Simulation summary

r2SCAN+rVV10 predicts that Cd₄HgTe₅ [I4̄] (+2% (001) biaxial strain) has a calculated Eg of 0.7 eV. Experimentally, unstrained Cd4HgTe5 (alloy, F-43m) has a band gap of 1.05 eV (300 K, optical transmission).